UNi5 (P6/mmm), no spin by r2SCAN => formation enthalpy -0.17 eV/atom [lab value: UNi5 (F-43m): formation enthalpy = -237.2 kJ/mol (295 K, solution calorimetry in liquid aluminium)]
AlCuTe2 (P-4m2) by HSE06+D3 => V/N 26.2 Å³/atom
Ca3NdNi4 (R-3m) by r2SCAN (remark: 4f moments left out; the magnetic order is undecided) => magnetic moment 0.00 Bohr magnetons per atom
PbSr3 (100) surface (Pm-3m) by PBE => work function 2.36 eV
AlBe2CuTe4 (I-4) by HSE06+D3 => calculated VBM–CBM gap 2.30 eV
HgSnTe4Tl2 (I-42m) by HSE06 => calculated minimum direct band gap 0.81 eV
RaSSe (Fmmm) by HSE06 => calculated VBM–CBM gap 2.02 eV
Th3O4Se2 (I4/mmm) by HSE06 => calculated VBM–CBM gap 2.01 eV
WS2, doped with 10^19.2 cm⁻³ Nb, grown at 700 °C with anion share 0 by r2SCAN => log₁₀ of the free-hole density nh in cm⁻³ 18.61, acceptor ionization energy 0.110 eV, supersaturation Δμ -0.333 eV
Au3ClI2 (Cmme) by HSE06 => calculated minimum direct band gap 2.27 eV
IrLaSi (I4_1md) by r2SCAN => V/N 21.8 Å³/atom [lab value: IrLaSi (P213): volume = 21.47 Å³/atom (diffraction)]
ordered Cs0.25Li0.75F (P-62c) by r2SCAN => formation enthalpy -3.05 eV/atom
ZrO2: monoclinic ZrO2 with 1 N and 3 H added, and 2 O removed, in charge state +2, structure 83e433 by PBEsol => energy difference ΔE with respect to the starting configuration -0.63 eV
NbN/7 ML AlN/GaN at −2.4% strain with In in channel plane 3 by LDA (remark: planes in order from the GaN) => sheet carrier density ns 15.8 10¹²/cm², average barrier height 1.96 eV, min. buckling of a nitride atomic layer 0.59 angstrom, depth of the two-dimensional electron gas 5.64 angstrom, subband splitting energy 1.20 eV
Co2HfLu (110) surface (Fm-3m) by r2SCAN => specific surface energy 1.94 J/m²
BaIr2Ga2 (I4/mmm), (001) surface, another cut by r2SCAN => specific surface energy 1.00 J/m²
α-O2Pt (P-3m1) by HSE06 => calculated VBM–CBM gap 2.91 eV [lab value: O2Pt (P-3m1): band gap = 1.8 eV (nanostructure, quoted from Jin et al.)]
Si: silicon with 3 Si added, structure dfad23 by PBEsol => energy difference ΔE with respect to the starting configuration 0.57 eV
F8PbSn (Cmmm) by HSE06 => calculated minimum direct band gap 4.35 eV
Cu3LiSe4Sr2 (Pmc2_1), H at an interstitial site (H_i) by r2SCAN+rVV10, against HSE06's band edges => deepest defect level measured from the nearest band edge 0.84 eV, donor energy level below the bottom of the conduction band 1.51 eV, defect acceptor level above the valence band edge 1.08 eV
CaLu3O2N2 (R-3m), (0001) surface by PBE => work function 3.39 eV
Cl2Hg (P-3m1) by HSE06 => calculated minimum direct band gap 3.40 eV [lab value: Cl2Hg (Pnma): optical gap = 4.45 eV (300 K, optical absorption edge)]
ordered Na0.2Li0.8 (001) surface (I4/mmm) by RPBE => DFT-RPBE NH3 dissociation barrier starting from the gas-phase molecule 0.69 eV, activation barrier Ea for NH3(ads) dissociation calculated with the RPBE functional 1.19 eV, NH3 dissociation TS energy (RPBE) 0.69 eV, RPBE E_ads(NH3, molecular) -0.50 eV, RPBE dissociative adsorption energy of NH3 (adjacent fragments) -1.18 eV
AcGaSi (P2_13) by r2SCAN => magnetic moment 0.00 Bohr magnetons per atom